Ti2NbAu [Fm-3m]
functional: HSE
V/N: 16.4 Å3/atom

Cd<sub>3</sub>SnSe<sub>4</sub> [I-42m, No. 121], under uniaxial strain of +2% in the [100] direction
functional: HSE
c: 12.44 Å
density: 5.120 g/cm3
average nearest-neighbor distance: 2.700 Å
minimum distance from Sn to its nearest neighbors: 2.896 Å
longest Sn–neighbour distance in the first coordination sphere: 2.896 Å
mean lateral strain ε<sub>lat</sub>: -0.863 %

ZrAlSe [P4/nmm, No. 129]
functional: LDA
V/N: 18.9 Å3/atom

Ca3Zn [Pm-3m]
functional: r²SCAN
density: 2.376 g/cm3
average nearest-neighbor distance: 3.580 Å
unit cell dimension a: 5.062 Å
average of the 12 shortest interatomic distances from the Zn site: 3.580 Å
expt.: Ca3Zn (Re3B type, Cmcm): density 2.2 g/cm³ (X-ray density, X-ray diffraction)

1T-palladium diselenide [P-3m1, No. 164]
functional: BEEF-vdW
electronic DOS in a window of about ±0.4 eV centered on the Fermi energy: 0.429 states/eV per atom

W4VC5 [P-6m2]
functional: r2SCAN+SOC
heat of formation: -0.21 eV atom⁻¹

rhombohedral barium titanate
functional: GGA-PBEsol
κ<sub>l</sub>,avg (300 K): 6.297 W/mK
lattice thermal conductivity perpendicular to the c axis at 300 K: 6.413 W/mK
c-axis phonon thermal conductivity κ<sub>ph</sub> at T = 300 K: 6.064 W/mK
mean phonon thermal conductivity κ<sub>ph</sub> at 300 K, excluding phonon-isotope scattering: 6.322 W/mK
expt.: BaTiO3 (P4mm): thermal conductivity 0.048 W/(cm K), or 4.8 W/(m K) (polycrystal, 300 K), thermal conductivity 3.9 W/(m K) (single crystal, in the basal plane, 295 K, frequency-domain thermoreflectance), thermal conductivity 4 W/(m K) (along c, 300 K, steady state)

CsAg<sub>2</sub>TlCl<sub>4</sub> [P2/m, No. 10]
functional: r2SCAN+D4
lowest Γ-point phonon frequency excluding acoustic modes (imaginary reported as negative): 22.74 cm^-1
average high-frequency dielectric constant: 3.853
mean long-wavelength refractive index: 1.963

WMoSi<sub>4</sub> [P4/nmm, No. 129]
functional: GGA-PBEsol
heat of formation: -0.53 eV atom⁻¹

Hf<sub>3</sub>ZrC<sub>2</sub>N<sub>2</sub> [P-6m2, No. 187]
functional: GGA-PBEsol
electron-phonon resistivity at 300 K: 24.7 μΩ cm

strontium nitride hydride (Sr<sub>2</sub>NH) [P-3m1, No. 164]
functional: PET-MAD-S 1.6 (machine-learned potential)
lowest Γ-point phonon frequency excluding acoustic modes (imaginary reported as negative): 107.2 cm^-1

BaSrMg<sub>4</sub>Cu<sub>4</sub> [Cmmm, No. 65]
functional: HSE
electronic DOS in a window of about ±0.4 eV centered on the Fermi energy: 0.476 states/eV per atom
Hill-averaged shear modulus G<sub>H</sub>: 14.82 GPa
polycrystalline Young's modulus (Hill): 39.24 GPa
maximum zone-centre phonon frequency ω<sub>max</sub> of the modelled cell: 239.9 cm^-1
E<sub>mix</sub> (ref. BaMg<sub>2</sub>Cu<sub>2</sub> and SrMg<sub>2</sub>Cu<sub>2</sub>, both I4/mmm): 4.036 meV atom⁻¹
Hill-averaged Poisson ratio: 0.324

Cs<sub>2</sub>KAc<sub>3</sub>Te<sub>6</sub> [C2/m, No. 12]
functional: HSE
heat of formation: -1.72 eV atom⁻¹

Zn<sub>8</sub>S<sub>3</sub>SeTe<sub>4</sub> [P3m1, No. 156]
functional: GGA-PBEsol
Hill-averaged shear modulus G<sub>H</sub>: 26.36 GPa
polycrystalline Young's modulus (Hill): 68.78 GPa
elastic modulus C<sub>11</sub>: 95.02 GPa
elastic modulus C<sub>12</sub>: 42.41 GPa
elastic modulus C<sub>13</sub>: 34.14 GPa

InGa4N5 [R3m]
functional: PET-OMat-S (machine-learned potential)
Hill-averaged shear modulus G<sub>H</sub>: 91.16 GPa
polycrystalline Young's modulus (Hill): 227.7 GPa
elastic modulus C<sub>11</sub>: 291.0 GPa
elastic modulus C<sub>12</sub>: 85.12 GPa
elastic modulus C<sub>13</sub>: 68.44 GPa
elastic modulus C<sub>33</sub>: 337.4 GPa

Zn<sub>6</sub>S<sub>5</sub>O [Pm, No. 6]
functional: PBEsol+D3(BJ)
remark: doubtful: it includes the strain energy of another functional's geometry
heat of formation: -0.91 eV atom⁻¹

MgSbO2F [P21/m], +2% uniaxial strain along [001], other dimensions held
functional: LDA
strain-induced change in total energy: 1.999 meV atom⁻¹
σ<sub>uniaxial</sub> (tensile > 0): 2.991 GPa

InGaBi<sub>2</sub> [I-42d, No. 122]
functional: PET-OMat-S (machine-learned potential)
heat of formation: 0.04 eV atom⁻¹

SrCuGe [P6<sub>3</sub>/mmc, No. 194]
functional: r²SCAN
lowest Γ-point phonon frequency excluding acoustic modes (imaginary reported as negative): 69.13 cm^-1

Ca<sub>3</sub>PtO<sub>4</sub> [I4/mmm, No. 139]
functional: HSE
remark: doubtful: two programs disagree under PBEsol
heat of formation: -2.29 eV atom⁻¹

Cu<sub>3</sub>Zn<sub>5</sub> [Cmmm, No. 65]
functional: r²SCAN
electronic DOS in a window of about ±0.2 eV centered on the Fermi energy: 0.227 states/eV per atom

InB2NSb2 [Cm]
functional: revTPSS
calculated energy band gap: 0.00 eV

Ce<sub>4</sub>Mn<sub>4</sub>SiGe<sub>3</sub> [I4mm, No. 107], at 15 GPa
functional: GGA-PBEsol
remark: without LO-TO splitting
maximum zone-center phonon frequency (no LO-TO splitting): 409 cm^-1

half-Heusler ZnNiSb
functional: r²SCAN
λ<sub>e</sub>-ph: 0.315
mean free path l<sub>e</sub> of conduction electrons at 300 K: 13.43 nm